Computed values

Within r²SCAN+U, CrBO3 in Pnma is found to have an energy change from FM to the most stable non-FM ordering of -1 meV per magnetic atom.
CsFeCr4Se8 in C2/m was studied in r2SCAN (remark: the magnetic order is undecided), where its magnetic moment equals 0.0 μB per atom.
The (001) surface plane of ThNBr in P4/nmm was studied in r²SCAN+D4, where its surface energy γ equals 0.2 J/m².
Within r2SCAN, WMn4SiB2 in I4/mcm (remark: the magnetic order is undecided) is found to have a maximum local magnetic moment of 2.70 Bohr magnetons, a μ_0M_s of 0.00 T, an abs((N_↑ − N_↓)/(N_↑ + N_↓)) at EF of 0.0 % and an energy change from FM to the most stable non-FM ordering of -2 meV per magnetic atom.
Within r2SCAN, Na2VSiO5 in P4/nmm (remark: the magnetic order is undecided) is found to have a maximum local magnetic moment of 0.71 Bohr magnetons, a μ_0M_s of 0.00 T and an energy change from FM to the most stable non-FM ordering of 0.0 meV per magnetic atom.
pseudo-hollandite Cr5TlS8 was studied in r2SCAN, where its maximum local magnetic moment equals 2.73 Bohr magnetons, its μ_0M_s equals 0.00 T and its energy change from FM to the most stable non-FM ordering equals -12 meV per magnetic atom.
Within r2SCAN, SiO2 in C2221 is found to have a magnetic moment of 0.0 μB per atom.
Within r2SCAN, ordered NiTe0.5Se1.5 in P21 is found to have a theoretical density of 6.87 g/cc, an energy relative to the most stable decomposition products of 35 meV atom⁻¹, a cohesive energy of 3.46 eV atom⁻¹ and a DOS at the Fermi level of 0.21 per eV per atom.
As measured, CrMgO4 (Cmcm) has a volume of 11.78 Å³/atom (diffraction). CrMgO4 in F-43m (nonmagnetic calculation) was studied in PBE, where its cell volume per atom equals 24 Å^3/atom.
Within r²SCAN+rVV10, TlCl2 in I4/mcm is found to have a modulus of elasticity in shear of 7 GPa and a Young's modulus E of 19 GPa.
ZnPt3Ti3Sb2 in Cc was studied in r2SCAN, where its magnetic moment equals 0.0 μB per atom.
Within r²SCAN+rVV10, Cs3Sb2Cl9 in R3m is found to have a theoretical band gap volume deformation potential of 2.37 eV, a band gap pressure coefficient of -141.5 meV per GPa and a theoretical change in the minimum direct gap per unit volumetric strain of 1.38 eV.